When CoNiPt6 (space group I4/mmm) is calculated with MACE-MPA-0 (machine-learned potential), the Voigt–Reuss–Hill shear modulus is 78.56 GPa, the E_VRH is 213.6 GPa, the C11 is 331.5 GPa, the C12 is 223.7 GPa, the C13 is 213.9 GPa and the C33 is 317.0 GPa.

When Mg2GeO4 (Fd-3m) is measured, the shear modulus is 110 GPa (spinel, single crystal, 298 K), the C11 is 300 GPa (spinel, single crystal, 298 K), the C12 is 118 GPa (spinel, single crystal, 298 K) and the C44 is 126 GPa (spinel, single crystal, 298 K). When spinel Mg2GeO4 is calculated with SevenNet-0 (machine-learned potential), the Voigt–Reuss–Hill shear modulus is 88.72 GPa, the E_VRH is 224.2 GPa, the C11 is 254.9 GPa, the C12 is 109.7 GPa, the C44 is 101.4 GPa and the Hill-averaged Poisson ratio is 0.264.

We ran PET-OMat-S (machine-learned potential) on Sc6MoO12 (space group R-3) and found that its Voigt–Reuss–Hill shear modulus is 72.12 GPa, its E_VRH is 188.1 GPa, its C11 is 242.3 GPa, its C12 is 121.2 GPa, its C13 is 106.6 GPa and its C33 is 289.2 GPa.

We ran rigid-ion Morse (force field) on TiSiO4 (space group Cmmm) and found that its Voigt–Reuss–Hill shear modulus is 128.7 GPa, its E_VRH is 332.8 GPa, its Hill-averaged Poisson ratio is 0.293, its longitudinal wave speed c_L in a polycrystal is 10.31 km/s, its polycrystalline transverse sound velocity is 5.580 km/s and its Debye characteristic temperature from elastic data is 879.4 K.

We ran r2SCAN on SrIn2SnO6 (space group R-3) and found that its Voigt–Reuss–Hill shear modulus is 50.69 GPa, its E_VRH is 129.5 GPa, its C11 is 239.5 GPa, its C12 is 89.80 GPa and its C13 is 40.71 GPa.

When Cu5Ni3 (space group Cmmm) is calculated with SevenNet-0 (machine-learned potential), the Voigt–Reuss–Hill shear modulus is 47.51 GPa, the E_VRH is 129.6 GPa, the Hill-averaged Poisson ratio is 0.364, the longitudinal wave speed c_L in a polycrystal is 4.986 km/s, the polycrystalline transverse sound velocity is 2.303 km/s and the Debye characteristic temperature from elastic data is 342.8 K.

We ran PET-OMat-S (machine-learned potential) on CsRbTeSe (space group P3m1) and found that its Voigt–Reuss–Hill shear modulus is 5.27 GPa, its E_VRH is 13.62 GPa, its C11 is 21.05 GPa, its C12 is 11.74 GPa, its C13 is 5.58 GPa and its C33 is 14.33 GPa.

We ran PET-MAD-S 1.6 (machine-learned potential) on TeO3 (space group R-3c) and found that its Voigt–Reuss–Hill shear modulus is 108.9 GPa, its E_VRH is 247.2 GPa, its C11 is 228.8 GPa, its C12 is -13.27 GPa, its C13 is 90.20 GPa and its C33 is 280.3 GPa.

We ran PET-OMat-S (machine-learned potential) on ZrRu7 (space group Fm-3m) and found that its Voigt–Reuss–Hill shear modulus is 117.4 GPa, its E_VRH is 306.4 GPa, its C11 is 357.7 GPa, its C12 is 213.9 GPa, its C44 is 163.0 GPa and its Hill-averaged Poisson ratio is 0.305.

When Al2SbBi (space group P-4m2) is calculated with PBEsol, the Voigt–Reuss–Hill shear modulus is 25.80 GPa, the E_VRH is 65.73 GPa, the C11 is 88.00 GPa, the C12 is 20.77 GPa and the C13 is 36.56 GPa.

We ran PET-OMat-S (machine-learned potential) on Cr2NiCu (space group P4/mmm) and found that its Voigt–Reuss–Hill shear modulus is 79.87 GPa, its E_VRH is 212.8 GPa, its maximum zone-centre phonon frequency ω_max of the modelled cell is 291.2 cm^-1 and its Hill-averaged Poisson ratio is 0.332.

We ran SevenNet-0 (machine-learned potential) on Hf2O3 (space group C2/m) and found that its Voigt–Reuss–Hill shear modulus is 65.09 GPa, its E_VRH is 167.2 GPa, its Hill-averaged Poisson ratio is 0.284, its longitudinal wave speed c_L in a polycrystal is 4.502 km/s, its polycrystalline transverse sound velocity is 2.471 km/s and its Debye characteristic temperature from elastic data is 352.3 K.

When SrCaTeO5 (space group Cm) is calculated with SevenNet-l3i5 (machine-learned potential), the Voigt–Reuss–Hill shear modulus is 19.49 GPa, the E_VRH is 54.33 GPa, the Hill-averaged Poisson ratio is 0.393, the longitudinal wave speed c_L in a polycrystal is 5.101 km/s, the polycrystalline transverse sound velocity is 2.138 km/s and the Debye characteristic temperature from elastic data is 283.8 K.

When K2HgSiSe4 (space group I-42m) is calculated with MACE-MPA-0+D3(BJ) (machine-learned potential), the Voigt–Reuss–Hill shear modulus is 10.26 GPa, the E_VRH is 27.17 GPa, the C11 is 40.90 GPa, the C12 is 17.43 GPa, the C13 is 10.14 GPa and the C33 is 81.03 GPa.

We ran BLYP on ZnInPTe (space group R3m) and found that its Voigt–Reuss–Hill shear modulus is 23.80 GPa, its E_VRH is 60.14 GPa, its C11 is 78.91 GPa, its C12 is 26.39 GPa, its C13 is 21.24 GPa and its C33 is 86.04 GPa.

When NaCaLaBr6 (space group P3) (lattice parameters set to NaPbLaBr6 values) is calculated with MACE-MPA-0 (machine-learned potential), the Voigt–Reuss–Hill shear modulus is 9.63 GPa, the E_VRH is 25.79 GPa, the C11 is 37.38 GPa, the C12 is 17.84 GPa, the C13 is 24.01 GPa and the C33 is 33.93 GPa.

When CdGa2SiO6 (space group R3) is calculated with MACE-MPA-0 (machine-learned potential), the Voigt–Reuss–Hill shear modulus is 77.75 GPa, the E_VRH is 204.6 GPa, the C11 is 340.1 GPa, the C12 is 157.6 GPa, the C13 is 88.57 GPa and the C33 is 323.3 GPa.

When Pb3Cd2S5 (space group R-3m) is calculated with MACE-MPA-0 (machine-learned potential), the Voigt–Reuss–Hill shear modulus is 20.39 GPa, the E_VRH is 54.73 GPa, the C11 is 79.17 GPa, the C12 is 46.89 GPa, the C13 is 45.20 GPa and the C33 is 87.22 GPa.

We ran PET-MAD-S 1.6 (machine-learned potential) on Cu2AlGaSSe3 (space group P1) and found that its Voigt–Reuss–Hill shear modulus is 29.81 GPa, its E_VRH is 78.05 GPa, its Hill-averaged Poisson ratio is 0.309, its longitudinal wave speed c_L in a polycrystal is 4.690 km/s, its polycrystalline transverse sound velocity is 2.466 km/s and its Debye characteristic temperature from elastic data is 298.2 K.

We ran PET-MAD-S 1.6 (machine-learned potential) on Ag2HgSiSTe3 (space group Cm) and found that its Voigt–Reuss–Hill shear modulus is 10.04 GPa, its E_VRH is 26.88 GPa, its Hill-averaged Poisson ratio is 0.339, its longitudinal wave speed c_L in a polycrystal is 2.604 km/s, its polycrystalline transverse sound velocity is 1.284 km/s and its Debye characteristic temperature from elastic data is 139.2 K.

When SrMgAl4 (space group F-43m) is calculated with MACE-MPA-0 (machine-learned potential), the Voigt–Reuss–Hill shear modulus is 20.38 GPa, the E_VRH is 54.20 GPa, the C11 is 75.40 GPa, the C12 is 41.81 GPa, the C44 is 23.20 GPa and the Hill-averaged Poisson ratio is 0.330.

When NbFe2Ni8 (space group C2/m) is calculated with PET-OMat-S (machine-learned potential), the Voigt–Reuss–Hill shear modulus is 78.56 GPa, the E_VRH is 207.1 GPa, the Hill-averaged Poisson ratio is 0.318, the longitudinal wave speed c_L in a polycrystal is 5.790 km/s, the polycrystalline transverse sound velocity is 2.989 km/s and the Debye characteristic temperature from elastic data is 440.5 K.

When TiPtIn (space group P-62m) is calculated with MACE-MPA-0 (machine-learned potential), the Voigt–Reuss–Hill shear modulus is 40.68 GPa, the E_VRH is 111.4 GPa, the C11 is 226.3 GPa, the C12 is 143.0 GPa, the C13 is 117.4 GPa and the C33 is 138.8 GPa.

We ran PET-OMat-S (machine-learned potential) on Sb2B2PAs3 (space group Cm) and found that its Voigt–Reuss–Hill shear modulus is 27.47 GPa, its E_VRH is 68.93 GPa, its Hill-averaged Poisson ratio is 0.255, its longitudinal wave speed c_L in a polycrystal is 4.011 km/s, its polycrystalline transverse sound velocity is 2.301 km/s and its Debye characteristic temperature from elastic data is 276.5 K.

We ran SevenNet-0 (machine-learned potential) on Ni4Sn3Sb (space group Cm) and found that its Voigt–Reuss–Hill shear modulus is 30.00 GPa, its E_VRH is 82.68 GPa, its Hill-averaged Poisson ratio is 0.378, its longitudinal wave speed c_L in a polycrystal is 4.240 km/s, its polycrystalline transverse sound velocity is 1.877 km/s and its Debye characteristic temperature from elastic data is 243.5 K.

When Mn3Cu2Cd3 (space group Immm) is calculated with PET-OMat-S (machine-learned potential), the Voigt–Reuss–Hill shear modulus is 32.95 GPa, the E_VRH is 86.70 GPa, the Hill-averaged Poisson ratio is 0.316, the longitudinal wave speed c_L in a polycrystal is 3.887 km/s, the polycrystalline transverse sound velocity is 2.018 km/s and the Debye characteristic temperature from elastic data is 266.1 K.

We ran MACE-MPA-0 (machine-learned potential) on NiLi8 (space group I4/mmm) and found that its Voigt–Reuss–Hill shear modulus is 9.03 GPa, its E_VRH is 24.00 GPa, its C11 is 41.77 GPa, its C12 is 7.98 GPa, its C13 is 20.58 GPa and its C33 is 28.22 GPa.

We ran MACE-MPA-0 (machine-learned potential) on Ti3V3MoCo (space group R-3) and found that its Voigt–Reuss–Hill shear modulus is 28.37 GPa, its E_VRH is 79.13 GPa, its C11 is 166.6 GPa, its C12 is 110.4 GPa, its C13 is 105.4 GPa and its C33 is 151.6 GPa.

Measurements on Ni3Al (Pm-3m) find a shear modulus of 77.8 GPa (L1_2), a Young's modulus of 200 GPa (L1_2, 298 K), a C11 of 223 GPa (L1_2, single crystal, 298 K), a C12 of 149 GPa, a C44 of 125.8 GPa (cubic L12, single crystal) and a Poisson's ratio of 0.308 (γ', polycrystalline average). We ran EAM (force field) on γ′-Ni3Al (space group Pm-3m) and found that its Voigt–Reuss–Hill shear modulus is 71.10 GPa, its E_VRH is 189.0 GPa, its C11 is 221.9 GPa, its C12 is 165.8 GPa, its C44 is 130.0 GPa and its Hill-averaged Poisson ratio is 0.329.

When CoPt3 (space group Pmmn) is calculated with SevenNet-l3i5 (machine-learned potential), the Voigt–Reuss–Hill shear modulus is 77.89 GPa, the E_VRH is 211.4 GPa, the Hill-averaged Poisson ratio is 0.357, the longitudinal wave speed c_L in a polycrystal is 4.388 km/s, the polycrystalline transverse sound velocity is 2.069 km/s and the Debye characteristic temperature from elastic data is 283.0 K.

We ran PET-OMat-S (machine-learned potential) on Mn2Ga3 (space group P-3m1) and found that its Voigt–Reuss–Hill shear modulus is 49.50 GPa, its E_VRH is 125.1 GPa, its C11 is 156.8 GPa, its C12 is 68.21 GPa, its C13 is 32.83 GPa and its C33 is 214.1 GPa.

We ran Stillinger-Weber (force field) on CdHgZn4Te6 (space group P3m1) and found that its Voigt–Reuss–Hill shear modulus is 19.39 GPa, its E_VRH is 51.45 GPa, its C11 is 81.66 GPa, its C12 is 38.42 GPa, its C13 is 32.91 GPa and its C33 is 74.76 GPa.